First-principles data

According to r2SCAN, Mn11Pd21 in P4/mmm has a compression modulus of 152 GPa. According to r2SCAN, MnAl₂ in Immm, orthorhombic has a compression modulus of 96 GPa. At the PBEsol level, Co2Be in I4/mcm shows a compression modulus of 210 GPa. At the PBEsol level, CoPd2Te2 in C2 shows a compression modulus of 103 GPa. According to r2SCAN, MnPdAl in P4/mmm, tetragonal has a compression modulus of 134 GPa. At the PBEsol level, TiNbFe₂ in Fm3̄m, cubic shows a compression modulus of 212 GPa. According to r2SCAN, ordered MgSn₀.₆Ge₀.₄P₂ in I4̄, tetragonal has a compression modulus of 66 GPa. According to r2SCAN, TbFe₂Ge₂ in I4/mmm, tetragonal has a compression modulus of 114 GPa. According to r2SCAN, YBeBO4 in I-4 has a compression modulus of 175 GPa. According to r2SCAN, Zn₃MoO₆ in R3, rhombohedral has a compression modulus of 97 GPa. According to r2SCAN, Ti₂MnIr in Fm3̄m, cubic has a compression modulus of 226 GPa. According to r2SCAN, Zn₂As₂O₇ in C2/m, monoclinic has a compression modulus of 122 GPa. At the r2SCAN level, ordered K₀.₅Na₀.₅TiTe₂ in P3̄m1, trigonal shows a compression modulus of 34 GPa. According to r2SCAN, Mn₃NiSi in P2₁3, cubic has a compression modulus of 123 GPa. At the r2SCAN level, LiV2Cr2Co2B12 in Immm (no spin) shows a compression modulus of 277 GPa. According to r2SCAN, Ta₅Ni₆Sn₆ in Cm, monoclinic has a compression modulus of 149 GPa. At the r2SCAN+rVV10 level, Be₃As₂ in I4̄2d, tetragonal shows a compression modulus of 83 GPa. At the r2SCAN level, TiCo₂Be in R3̄m, rhombohedral shows a compression modulus of 165 GPa. At the r2SCAN level, TiWFe₃Be in P6₃mc, hexagonal shows a compression modulus of 193 GPa. According to r2SCAN, NbVP₂S₆ in C2, monoclinic has a compression modulus of 25 GPa. According to r2SCAN+U, CuMnO₂ in Pnma, orthorhombic has a compression modulus of 137 GPa. When CuMnO2 (monoclinic distorted delafossite, C2/m) is measured, the bulk modulus is 116 GPa (powder, synchrotron XRD in diamond anvil cell). At the r2SCAN level, NaAgSe in P4/nmm, tetragonal shows a compression modulus of 40 GPa. At the r2SCAN level, Cr₅S₈ in C2/m, monoclinic shows a compression modulus of 70 GPa. At the r2SCAN+U level, AlRuO₄ in I4₁md, tetragonal shows a compression modulus of 236 GPa.